Formula	Space group	Case	Method	Remark	Result	experiment
Co3Si	P6_3/mmc	uniaxial [0001] strain of +2%	BEEF-vdW	-	volume 10.6 Å³ per atom	-
TiNb4	I4/m	-	PET-OMat-S (machine-learned potential)	-	volume 18.1 Å³ per atom	-
KInS2	C2	-	PET-MAD-S 1.6 (machine-learned potential)	-	formation energy -1.10 eV per atom	-
Na4UO5	I4/m	uniaxial [001] strain of +0.75%	PET-OMat-S (machine-learned potential)	-	energy relative to the unstrained cell 0.294 meV/atom; uniaxial stress, positive in tension 0.889 GPa	-
CoNi	Pmma	at 5 GPa	r²SCAN	-	volume 10.4 Å³ per atom	-
Sb4TeSe3Cl4	P3m1	-	TM	-	hole mass (harmonic mean over directions) 1.035 m_e	-
BaLiBi	P6_3/mmc	-	WC	-	elastic Debye temperature 204.0 K	-
SnHg3S4	P-43m	biaxially strained by +2% in the (001) plane	r²SCAN	-	calculated band gap 0.42 eV	-
Cd3Zn3Se5Te	P3m1	+1.6% biaxial strain in (0001), no Poisson relaxation	Stillinger-Weber (force field)	-	energy relative to the unstrained cell 5.979 meV/atom; mean in-plane stress, positive in tension 2.232 GPa	-
MgCd3Te4	Pm-3m	-	DFT-LDA	-	formation energy -0.39 eV per atom	-
Ga7P2Bi4Sb	R3m	-	r²SCAN	-	volume 28.0 Å³ per atom	-
MnPt2Ni8	C2/m	-	SevenNet-0 (machine-learned potential)	-	volume 11.9 Å³ per atom	-
Mg4Cu2S5O	C2/m	-	r²SCAN	doubtful: it includes the strain energy of another functional's geometry	formation energy -1.09 eV per atom	-
ZrIr2Au	P4/mmm	-	r²SCAN	-	density of states within about 0.2 eV of the Fermi level 0.739 states/eV per atom; mean Fermi velocity 3.403 10⁵ m/s; shear modulus (Hill average) 117.9 GPa; Young's modulus (Hill average) 305.2 GPa; elastic constant C11 362.8 GPa; elastic constant C12 179.7 GPa	-
CaPbTeO6	P312	in the SrPbTeO6 lattice	TASK	-	hole mass (harmonic mean over directions) 4.984 m_e	-
LaScO2Se	Cmcm	-	GGA-PBEsol	-	formation energy -3.06 eV per atom	-
Co5Al6	Immm	-	HSE12s	-	volume 11.8 Å³ per atom	-
YSn2	I4_1/amd	-	r²SCAN	-	formation energy -0.40 eV per atom	YSn2 (Cmcm): formation enthalpy -195 kJ/mol (give or take 0.043, at room temperature, by calorimetry)
Hf2Ni2Au	P4/mbm	biaxially strained by -3% in the (100) plane	GGA-PBEsol	-	volume 15.1 Å³ per atom	-
Mg2Co5O7	Imm2	-	PBEsol+DMFT	-	calculated band gap 2.13 eV	-
CoAgRu5	R3m	-	GGA-PBEsol	-	formation energy 0.24 eV per atom	-
HfZrTa2N4	R3m	-	N12	-	density of states within about 0.2 eV of the Fermi level 0.390 states/eV per atom	-
CdPb4Se3Te2	Cm	in the CdHg4Se3Te2 lattice	GGA-PBEsol	-	calculated smallest direct gap 0.789 eV	-
CH4N2Se	P-42_1m	biaxially strained by +1% in the (001) plane	HSE06+D3	-	lattice constant a 6.306 Å; lattice constant c 5.710 Å; density 1.799 g/cm³; mean distance to the nearest neighbour 1.159 Å; shortest distance from Se to its first shell of neighbours 1.862 Å; longest distance from Se to its first shell of neighbours 1.862 Å	-
Ca2SnTe3	P-3m1	-	DFT-LDA	-	formation energy -1.19 eV per atom	-
ScMnGe	P4/nmm	-	GGA-PBEsol	-	volume 16.1 Å³ per atom	-
Ag5In2	P-1	in the Ag5Al2 lattice	GGA-PBEsol	-	density of states within about 0.2 eV of the Fermi level 0.240 states/eV per atom	-
CaC2	I4/mmm	biaxially strained by +3% in the (001) plane	optB88-vdW	-	electron effective mass 0.46 electron masses	-
BeZn4S3Se2	R3m	-	MACE-MPA-0 (machine-learned potential)	-	lowest optical phonon at the zone centre (negative if imaginary) 42.58 cm⁻¹	-
C2As2F12N2Te4	P2_1/c	0.5 GPa	HSE06+D3	-	lattice constant a 6.650 Å; lattice constant b 10.38 Å; lattice constant c 12.96 Å; density 3.833 g/cm³; mean distance to the nearest neighbour 1.799 Å; shortest distance from N to its first shell of neighbours 1.153 Å	-
CsKO2	C2/c	-	LAK	-	hole mass (harmonic mean over directions) 3.512 m_e	-
AgMnTiS4	Imma	biaxially strained by -3% in the (001) plane	GGA-PBEsol	-	magnetic moment 0.00 μB per atom	-